According to SevenNet-l3i5 (machine-learned potential), Ta3S4 [P6_3/m] has a wavenumber of the lowest-lying optical phonon at the Brillouin zone centre (negative if imaginary) of 44.41 cm^-1.

According to r2SCAN+D4, a two-dimensional structure of diantimony trisulfide (+1% biaxial strain in its plane) has an ionization potential (IP) of 6.32 eV.

Experiment gives unstrained CuSnF6 (R-3) a volume of 13.12 Å³/atom (diffraction). According to PET-OMat-S (machine-learned potential), CuSnF6 [R-3] (-2% uniaxial strain along [0001]) has an average volume per atom of 14.1 Å^3/atom.

At the GGA-PBE level, SnGeSi [Imm2] (+1.6% biaxial strain in the (100) plane) shows a density of electronic states g(E) within roughly 0.2 eV on either side of the Fermi level of 0.107 states/eV per atom, an energy difference ΔE with respect to the unstrained lattice of 4.932 meV/atom and an average of the two in-plane principal stresses (tension taken as positive) of 1.749 GPa.